compound, symmetry, theory, bulk modulus [GPa], expt.
Pd2IrNb3, "P4/mmm, tetragonal", DFT-HSE06, 226, -
Ni2V2CaBaSb4, "C222, orthorhombic", DFT-PBEsol, 58, -
AlRh2Cd, "Fm-3m, cubic", HISS, 193, -
Ca2IrPtN2, Pmmm, DFT-PBEsol, 123, -
cubic PbF2, -, DFT-PBEsol, 77, bulk modulus = 61 GPa (fluorite)
Nb3TaHf2C4, "C2, monoclinic", PET-OMAD-S (machine-learned potential), 208, -
VW, Fd-3m, PET-OMAD-S (machine-learned potential), 231, -
MgPt4Ba, "F-43m, cubic", PET-OMat-S (machine-learned potential), 120, -
zinc-blende BeO, -, DFT-r2SCAN, 221, "BeO (wurtzite (B4), P63mc): bulk modulus = 249 GPa (300 K, ultrasonic)"
Nb7Ge, "Pm-3, cubic", DFT-r2SCAN, 178, -
Ac2SrS2H4, "I4/mmm, tetragonal", PBEsol+D3(BJ)+SOC, 70, -
alpha-Zr2N2S, -, DFT-r2SCAN, 169, -
W3VCN3, "Amm2, orthorhombic", MACE-MPA-0 (machine-learned potential), 394, -
LaYCu2In6, Amm2, DFT-PBEsol, 73, -
ScGe2NbO8, "I-4, tetragonal", CAM-B3LYP, 229, -
Ba2SbAsO6, Fm-3m, DFT-PBEsol, 142, -
RuTiW4Ta4, "P-1, triclinic", DFT-PBEsol, 252, -
Al3Sc, "R-3m, rhombohedral", DFT-PBEsol, 92, "Al3Sc (L12 ordered cubic, Pm-3m): bulk modulus = 91.5 GPa (298 K)"
Li2LaNaCl6, "R3, rhombohedral", DFT-PBEsol, 21, -
AsSeCl, P63mc, DFT (LDA), 35, -
TiRuIrAl, F-43m, DFT-PBEsol, 247, -
TiMo2RuN2, Imm2, SevenNet-0 (machine-learned potential), 200, -
IrPt3Si8, Pm-3m, MACE-MPA-0 (machine-learned potential), 157, -
SnAuAg, "R-3m, rhombohedral", DFT-PBEsol, 83, -